Task: estimate the rev-vdW-DF2 result for FeNbSe4 [P-6m2] (-2.4% biaxial strain in the (0001) plane).
Answer: mean atomic volume 20 Å3/atom

Q: What does PET-OMAD-S (machine-learned potential) give for copper(I) tetrathiophosphate [Pm]?
A: The energy per atom referenced to the Pmn21 atomic arrangement is 110.6 meV per atom.

Task: estimate the rigid-ion Morse (force field) result for CaZnO2 [P3m1].
Answer: bulk modulus K 92 GPa

Q: What does SCC-DFTB (tight binding) give for metallic silver (at 3 GPa)?
A: The mean atomic volume is 19 Å3/atom.
Experimentally, Ag (Fm-3m) at ambient pressure has a volume of 16.87 Å³/atom (diffraction).

Q: What does SevenNet-l3i5 (machine-learned potential) give for Zn6SeSTe4 [P3]?
A: The wavenumber of the lowest-lying optical phonon at the Brillouin zone centre (negative if imaginary) is 43.38 1/cm.

Task: estimate the HSE06@PBE result for lanthanum yttriate [Pnma] (remark: doubtful).
Answer: calculated E_g 7.0 eV

Q: What does GGA-PBEsol give for TaPtAl2 [I4/mmm] (on the lattice of TaNiAl2)?
A: The calculated E_g is 0.0 eV.

Q: What does GGA-PBEsol give for ZrWSi2 [Pmmm]?
A: The E_form is -0.2 eV per atom.

Task: estimate the PBE+D3(BJ) result for ordered W0.5Mo0.5S2 [P-6m2] (-1.2% biaxial strain in the (0001) plane).
Answer: electron effective mass m* 0.51 m₀

Task: estimate the r²SCAN result for LuBiAl2O6 [Fm-3m] (at 6 GPa).
Answer: mean atomic volume 10 Å3/atom

Q: What does PET-OMat-S (machine-learned potential) give for Au3TaSe2Te2 [Cmm2]?
A: The bulk modulus K is 26 GPa.

Q: What does rev-vdW-DF2 give for Sn2PI [Pmc21] (-0.75% biaxial strain in the (100) plane)?
A: The DOS at E_F is 0.243 states/eV per atom, the energy difference ΔE with respect to the unstrained lattice is 0.355 meV per atom and the average of the two in-plane principal stresses (tension taken as positive) is -0.242 GPa.

Task: estimate the PBE+U result for Co11ZnO16 [P-4m2].
Answer: largest local magnetic moment (spin contribution) 2.650 μB

Task: estimate the GGA-PBE result for Zr6IrNi6Al16 [Fm-3m].
Answer: net magnetic moment μ 0.0 μB per atom

Task: estimate the SevenNet-l3i5 (machine-learned potential) result for VMoN2 [R-3m] (remark: doubtful: it relaxed to a cell whose proportions differ from the given one's by over 8%).
Answer: mean atomic volume 10 Å3/atom

Task: estimate the GGA-PBEsol result for NiRu [P4/mmm].
Answer: volumetric mass density 11.12 g/cm^3, average nearest-neighbour interatomic distance 2.564 Å, lattice parameter a 2.566 Å, unit-cell edge length c 3.623 Å and mean bond length between the Ru site and its 12 nearest neighbours 2.564 Å

Q: What does GGA-PBE give for barium monogermanide [Cmcm] (+2% uniaxial strain along [100])?
A: The D(E) averaged from about 0.2 eV below to about 0.2 eV above E_F is 0.323 states/eV per atom, the mean Fermi speed is 3.510 10⁵ m/s, the energy difference ΔE with respect to the unstrained lattice is 2.005 meV per atom and the uniaxial stress (+ tensile, − compressive) is 1.004 GPa.

Q: What does r²SCAN give for Cs2PbCdBr6 [P4/mmm]?
A: The calculated E_g is 1.1 eV.

Q: What does GGA-PBE give for L12 Ni3Pd [Pm-3m]?
A: The D(E) averaged from about 0.2 eV below to about 0.2 eV above E_F is 1.577 states/eV per atom, the spin polarization near E_F is -80.53 % and the largest local magnetic moment (spin contribution) is 0.740 μB.

Q: What does GGA-PBEsol give for Pb2HfSnO6 [I4/m]?
A: The E_form is -2.1 eV per atom.

Q: What does r²SCAN give for Ba2SrTi3O9 [Pmm2] (+0.5% uniaxial strain along [100])?
A: The lattice parameter a is 3.979 Å, the lattice parameter b is 11.87 Å, the unit-cell edge length c is 4.012 Å, the volumetric mass density is 5.696 g/cm^3, the average nearest-neighbour interatomic distance is 2.092 Å and the shortest Ba–neighbor distance in the first coordination shell is 2.788 Å.

Task: estimate the PET-OMAD-S (machine-learned potential) result for NbMoN2 [R-3m] (remark: doubtful: it relaxed to a cell whose proportions differ from the given one's by over 8%; without LO-TO splitting).
Answer: highest-frequency Γ mode without LO–TO splitting 553 1/cm

Q: What does vdW-DF-cx give for FeCoPdRh [Pmmm] (on the lattice of FeCoPdNi)?
A: The net magnetic moment μ is 1.2 μB per atom.

Task: estimate the GGA-PBE result for Li2CrCoP2 [P-4m2].
Answer: volumetric mass density 3.728 g/cm^3, average nearest-neighbour interatomic distance 2.387 Å, lattice parameter a 3.717 Å, unit-cell edge length c 6.021 Å and mean bond length between the Cr site and its 4 nearest neighbours 2.280 Å

Q: What does RPBE give for ordered W0.5Mo0.5 [P4/mmm]?
A: The D(E) averaged from about 0.2 eV below to about 0.2 eV above E_F is 0.545 states/eV per atom.

Q: What does PET-OMat-S (machine-learned potential) give for VFeNiSi [I-4m2]?
A: The mean atomic volume is 11 Å3/atom.

Task: estimate the rev-vdW-DF2 result for PdSe2O5 [C2/c] (-3% biaxial strain in the (010) plane).
Answer: longest Se–X distance (X = first-shell neighbor) 1.816 Å and out-of-plane strain normal to (010) 2.115 %

Q: What does rVV10 give for Hf2Si4C5 [R-3m]?
A: The mean atomic volume is 12 Å3/atom.

Q: What does GGA-PBE give for ordered Hf0.75Zr0.25O2 [P1] (-0.75% biaxial strain in the (001) plane)?
A: The harmonic average of the effective mass of holes over crystal directions is 1.963 m₀, the energy difference ΔE with respect to the unstrained lattice is 1.893 meV per atom and the average of the two in-plane principal stresses (tension taken as positive) is -3.258 GPa.

Q: What does GGA-PBEsol give for indium monophosphide (+2% biaxial strain in the (001) plane, other dimensions held)?
A: The energy difference ΔE with respect to the unstrained lattice is 8.066 meV per atom and the average of the two in-plane principal stresses (tension taken as positive) is 2.741 GPa.

Task: estimate the PET-OMat-S (machine-learned potential) result for scandium orthoniobate [P21/c] (remark: without LO-TO splitting).
Answer: highest-frequency Γ mode without LO–TO splitting 749 1/cm

Q: What does PBE+U give for Gd2Au2GaBi [P-6m2]?
A: The net magnetic moment μ is 2.5 μB per atom.